formula	symmetry	case	method	remark	result	experiment
Ba1 Ir1 O6 Si1	P312	+4.5% [0001]/[11-20] shear strain	r²SCAN	-	density of states within about 0.2 eV of the Fermi energy 0.189 states/eV per atom; spin polarisation in the vicinity of the Fermi level 64.15 %; highest spin moment of any atom 1.519 μ_B; strain energy Es 3.187 meV atom⁻¹; τ 1.551 GPa	-
Hg1 S1	Pm-3m	in the PbS lattice	LDA	-	density of states within about 0.2 eV of the Fermi energy 1.206 states/eV per atom; average vF 3.842 10⁵ m/s	-
Cu1 Ga2 Ni1 Pt4	P4/mmm	-	LDA (VWN)	-	density of states within about 0.2 eV of the Fermi energy 0.533 states/eV per atom	-
Co1 Fe1 Ga2 Ir2 Mn2	P-4m2	-	PBEsol+SOC	-	density of states within about 0.2 eV of the Fermi energy 0.741 states/eV per atom; highest spin moment of any atom 2.847 μ_B; largest absolute orbital contribution to an atom's magnetic moment 0.080 μ_B	-
Al1 B1 Ga2 P3 Sb1	P3m1	(0001) biaxial strain, ε = -0.75%	r²SCAN	-	density of states within about 0.2 eV of the Fermi energy 0.138 states/eV per atom; strain energy Es 1.113 meV atom⁻¹; avg. in-plane stress (+ = tension) -1.205 GPa	-
Pb2 Ti5 Zn1	I4/mmm	-	optB88-vdW	-	density of states within about 0.2 eV of the Fermi energy 1.213 states/eV per atom	-
C2 Ta1 V2	R-3m	(11-20) biaxial strain, ε = -0.8%	r²SCAN	-	density of states within about 0.2 eV of the Fermi energy 0.479 states/eV per atom; strain energy Es 2.503 meV atom⁻¹; avg. in-plane stress (+ = tension) -4.548 GPa	-
Si4 Ta3 Zr3	Amm2	-	PBEsol	-	density of states within about 0.2 eV of the Fermi energy 0.323 states/eV per atom	-
Mo1 Se2 Te2 Ti1	P3m1	(0001) biaxial strain, ε = +2.4%	LDA	doubtful: the average over energy may be far from the value at the Fermi level itself, and can even change the other way	density of states within about 0.2 eV of the Fermi energy 0.369 states/eV per atom	-
Pd3 Sn1	Fm-3m	-	LDA	-	density of states within about 0.2 eV of the Fermi energy 0.422 states/eV per atom; average vF 8.265 10⁵ m/s	-
Hf3 Y4	I4/mmm	-	PBEsol	-	density of states within about 0.2 eV of the Fermi energy 1.564 states/eV per atom; modulus of rigidity (Hill average) 28.99 GPa; Young's modulus (Voigt–Reuss–Hill average) 74.52 GPa; C11 112.1 GPa; C12 16.63 GPa; C13 47.00 GPa	-
Ga2 In1	I4/mmm	uniaxially strained by +3% along [100]	PBEsol	doubtful: the k-mesh, or the interpolation on it, may be too coarse	density of states within about 0.2 eV of the Fermi energy 0.392 states/eV per atom; average vF 12.16 10⁵ m/s; strain energy Es 2.216 meV atom⁻¹; stress along the uniaxial loading direction (positive for tension) 0.682 GPa	-
Mo1 Pd3 Rh5	Imm2	-	PBEsol	-	density of states within about 0.2 eV of the Fermi energy 1.002 states/eV per atom	-
Pd5 Zn3	Cmmm	(010) biaxial strain, ε = +3%	HSE06	-	density of states within about 0.2 eV of the Fermi energy 0.228 states/eV per atom	-
Cr2 Fe1 Ni3	P4/mmm	-	PBEsol	-	density of states within about 0.2 eV of the Fermi energy 1.090 states/eV per atom; spin polarisation in the vicinity of the Fermi level -6.45 %; highest spin moment of any atom 2.349 μ_B; MAE per atom (> 0 for easy axis) 0.026 meV atom⁻¹; magnetocrystalline anisotropy energy per unit volume (positive values favor an easy axis) 0.385 MJ/m³; element-resolved orbital moment for the most magnetic element 0.054 μ_B	-
O2 Si1 V1	R-3m	-	r2SCAN+SOC	-	density of states within about 0.2 eV of the Fermi energy 0.619 states/eV per atom	-
Co7 Ir2 Ni1	P3m1	at a pressure of 10 GPa	LDA	-	density of states within about 0.2 eV of the Fermi energy 1.151 states/eV per atom; spin polarisation in the vicinity of the Fermi level -6.63 %; highest spin moment of any atom 1.572 μ_B	-
Np1 S2	P4/nmm	-	WC	-	density of states within about 0.2 eV of the Fermi energy 1.850 states/eV per atom; spin polarisation in the vicinity of the Fermi level 83.93 %; highest spin moment of any atom 3.376 μ_B	-
V8Ge	I4/mmm	on the lattice of Mn8Ge	r²SCAN	-	density of states within about 0.2 eV of the Fermi energy 0.989 states/eV per atom	-
Ga4 Mn1	Im-3m	(110) biaxial strain, ε = -1%	LDA	not the ground state	density of states within about 0.2 eV of the Fermi energy 0.615 states/eV per atom; spin polarisation in the vicinity of the Fermi level 12.00 %; highest spin moment of any atom 0.174 μ_B; strain energy Es 2.656 meV atom⁻¹; avg. in-plane stress (+ = tension) -2.602 GPa	Ga4 Mn1 (Im-3m): ordered moment 0.8 μB (for Mn, at 1.5 K, by neutron powder diffraction, on a polycrystal)
Ag3 Ca4 Ge1	R-3m	uniaxial strain ∥ [11-20]: +1.6%, transverse dimensions constant	r²SCAN	-	density of states within about 0.2 eV of the Fermi energy 0.423 states/eV per atom; strain energy Es 1.340 meV atom⁻¹; stress along the uniaxial loading direction (positive for tension) 1.220 GPa	-
Rb2TaBr6	Fm-3m	-	LAK	-	density of states within about 0.2 eV of the Fermi energy 1.042 states/eV per atom	-
Ge2 Mg2 N1 Sb3	C2	-	PBEsol	-	density of states within about 0.2 eV of the Fermi energy 0.068 states/eV per atom	-
Co5 Ge3 Pd1	Amm2	-	PBEsol	-	density of states within about 0.2 eV of the Fermi energy 0.938 states/eV per atom; spin polarisation in the vicinity of the Fermi level -52.93 %; highest spin moment of any atom 1.125 μ_B	-
Ag2 Al4 Cu1 Ir1	P3m1	-	TPSS	-	density of states within about 0.2 eV of the Fermi energy 0.225 states/eV per atom	-
Al2 Cu3 Sn1	Amm2	-	BEEF-vdW	-	density of states within about 0.2 eV of the Fermi energy 0.353 states/eV per atom	-
La4SbP2Te	P2/m	on the lattice of La4SbP2Se	optB88-vdW	-	density of states within about 0.2 eV of the Fermi energy 0.334 states/eV per atom	-
SrCaAu2Al2	P-3m1	-	LDA	-	density of states within about 0.2 eV of the Fermi energy 0.622 states/eV per atom	-
Ta2IrAl5	C2/m	+3.6% uniaxial strain along [010]	TASK	-	density of states within about 0.2 eV of the Fermi energy 0.447 states/eV per atom	-
AlNi	C2/m	-	PBEsol	-	density of states within about 0.2 eV of the Fermi energy 0.398 states/eV per atom	-
Ir1 Ta9	C2/m	uniaxial strain ∥ [010]: +2%, transverse dimensions constant	N12	-	density of states within about 0.2 eV of the Fermi energy 0.925 states/eV per atom	-
Ba2GaAl	R3m	-	r2SCAN+D3(BJ)	doubtful	density of states within about 0.2 eV of the Fermi energy 0.465 states/eV per atom; average vF 2.603 10⁵ m/s	-